Computed values

Within r2SCAN+rVV10, P (Amm2, #38) is found to have a me* along a of 0.38 m₀, an electron mass parallel to the c-axis of 0.62 m₀ and an electron effective mass along b of 0.76 m₀. Experimentally, P (black phosphorus, Cmce) has an electron mass of 0.12 m_e (single crystal, cyclotron mass, field perpendicular to bc plane, 10.4 meV, cyclotron resonance). Experimentally, P (orthorhombic black phosphorus, Cmce) has an electron mass of 0.047 m_e (single crystal, along c, time-resolved ARPES). Bi6TaO12 (R-3, #148) was studied in r²SCAN, where its N(EF) with SOC equals 0.48 per eV per atom.